{"formula": "beta-MgMoO₄", "sg": "#12", "case": "substitutional Ge on the O site (site 2 of 5), 1 in 32", "xc": "GGA-PBEsol", "remark": "doubtful: two programs disagree under PBEsol", "maximum atom-resolved spin moment [μ_B]": 0.412}
{"formula": "clinopyroxene CoGeO₃", "xc": "GGA-PBEsol", "maximum atom-resolved spin moment [μ_B]": 2.546, "experiment": "ordered moment 4.39 μB (single crystal, for Co, 3 K, single-crystal neutron diffraction)"}
{"formula": "FeAlO4", "sg": "I41md", "case": "(100) surface, 9.3 Å film", "xc": "GGA-PBEsol", "remark": "not the ground state", "maximum atom-resolved spin moment [μ_B]": 2.118}
{"formula": "CuO₆RuSr₂", "sg": "#87", "case": "(100)-oriented surface, 7.9 Å film", "xc": "GGA-PBEsol", "remark": "doubtful", "maximum atom-resolved spin moment [μ_B]": 1.010}
{"formula": "Mn₂O₆Pb", "sg": "#162", "case": "(112̄0)-oriented surface, 4.9 Å film", "xc": "HSE", "remark": "not the ground state", "maximum atom-resolved spin moment [μ_B]": 1.786}
{"formula": "GaInMo₂O₈", "sg": "#5", "xc": "HSE", "maximum atom-resolved spin moment [μ_B]": 0.858}
{"formula": "CaInVF6", "sg": "P312", "xc": "r²SCAN", "maximum atom-resolved spin moment [μ_B]": 1.649}
{"formula": "B20 CoSi", "sg": "#198", "case": "substitutional Au on the Si site, 1 in 16", "xc": "vdW-DF-cx", "maximum atom-resolved spin moment [μ_B]": 0.098}
{"formula": "NbO₆TaV", "sg": "#8", "xc": "LDA+U", "maximum atom-resolved spin moment [μ_B]": 2.659}
{"formula": "InMnF3", "sg": "P-1", "xc": "r2SCAN+rVV10", "remark": "not the ground state", "maximum atom-resolved spin moment [μ_B]": 4.351}
{"formula": "RbVOBr4", "sg": "C2", "case": "neutral Br interstitial, 28-atom cell", "xc": "HSE06+D3(BJ)", "remark": "doubtful: differences from other cells or methods may come from unequal k-meshes, smearings or other settings", "maximum atom-resolved spin moment [μ_B]": 0.765}
{"formula": "NiO₂Rb₃", "case": "(100) slab, about 9 Å thick", "xc": "HSE", "maximum atom-resolved spin moment [μ_B]": 0.934}
{"formula": "Cl₂Co₃O₁₀Se₄", "sg": "#12", "xc": "GGA-PBEsol", "maximum atom-resolved spin moment [μ_B]": 2.512}
{"formula": "Cl₆KMn₂Rb", "sg": "#65", "xc": "BLYP", "maximum atom-resolved spin moment [μ_B]": 4.571, "energy of mixing ΔE_mix (reference states: KMnCl₃ and RbMnCl₃, both in space group P4/mbm) [meV per atom]": 2.398}
{"formula": "CuGdO₂", "case": "(112̄0) slab, about 7 Å thick (on the ordered crystal's own axes), with La for the outermost Gd", "xc": "HISS", "maximum atom-resolved spin moment [μ_B]": 6.908}
{"formula": "metacinnabar (HgS)", "case": "substitutional Ag on the Hg site, 1 in 27", "xc": "HSE", "maximum atom-resolved spin moment [μ_B]": 0.076}
{"formula": "RaMnSbF", "sg": "P4/nmm", "xc": "HSE03", "remark": "not the ground state", "maximum atom-resolved spin moment [μ_B]": 4.450}
{"formula": "Cl₂MoO₂", "case": "substitutional F on the O site (site 2 of 2) in a sheet, 1 in 8", "xc": "r2SCAN+rVV10", "remark": "doubtful: the result may have an error that comes from the set-up or the analysis", "maximum atom-resolved spin moment [μ_B]": 0.235}
{"formula": "CuNb₂O₆", "sg": "#2", "case": "(100)-oriented surface, 10.9 Å film", "xc": "HLE16", "remark": "not the ground state", "maximum atom-resolved spin moment [μ_B]": 0.500}
{"formula": "PtSe₄V", "case": "two-dimensional (2D) nanosheet", "xc": "GAM", "maximum atom-resolved spin moment [μ_B]": 1.450}
{"formula": "Mg3ZnV2O8", "sg": "R-3m", "xc": "r²SCAN", "maximum atom-resolved spin moment [μ_B]": 1.031, "energy of mixing ΔE_mix (reference states: Mg₂VO₄ and Zn₂VO₄, both in space group Fd3̄m) [meV per atom]": -3.860}
{"formula": "Al₂MnV", "sg": "#216", "case": "(110)-oriented surface, 12.4 Å film", "xc": "HLE16", "maximum atom-resolved spin moment [μ_B]": 4.179}
{"formula": "La2MnNiO6", "sg": "P21/c", "case": "(010) surface, 8.1 Å film", "xc": "HSE", "maximum atom-resolved spin moment [μ_B]": 2.802}
{"formula": "Mg2CoWO6", "sg": "R3", "xc": "r2SCAN+rVV10", "maximum atom-resolved spin moment [μ_B]": 2.576}
{"formula": "FrMnO6At", "sg": "P312", "xc": "r2SCAN+rVV10", "remark": "not the ground state", "maximum atom-resolved spin moment [μ_B]": 2.552}
{"formula": "IrLiMnO₆", "sg": "#149", "case": "(112̄0)-oriented surface, 10.0 Å film", "xc": "r2SCAN+rVV10", "maximum atom-resolved spin moment [μ_B]": 2.593}
{"formula": "N₂VZr₂", "sg": "#12", "case": "(001)-oriented surface, 11.0 Å film", "xc": "GGA-PBEsol", "remark": "doubtful: differences from other cells or methods may come from unequal k-meshes, smearings or other settings", "maximum atom-resolved spin moment [μ_B]": 0.945}
{"formula": "AuCoNa₂O₄", "sg": "#38", "xc": "r²SCAN", "remark": "not the ground state", "maximum atom-resolved spin moment [μ_B]": 1.623}
{"formula": "AsNdOZn", "sg": "#129", "case": "(100)-oriented surface, 4.0 Å film", "xc": "HSE", "remark": "doubtful: the run may have ended in a false, metastable or unconverged electronic or spin state", "maximum atom-resolved spin moment [μ_B]": 2.845}
{"formula": "InCrGaF6", "sg": "C2", "xc": "r²SCAN", "maximum atom-resolved spin moment [μ_B]": 3.320}
{"formula": "CrNaSe₂", "sg": "#160", "case": "(112̄0)-oriented surface, 5.6 Å film", "xc": "DFT-LDA", "maximum atom-resolved spin moment [μ_B]": 3.534}
{"formula": "FeKMo₂O₈", "sg": "#164", "case": "(101̄0)-oriented surface, 9.8 Å film", "xc": "r2SCAN+rVV10", "maximum atom-resolved spin moment [μ_B]": 2.879}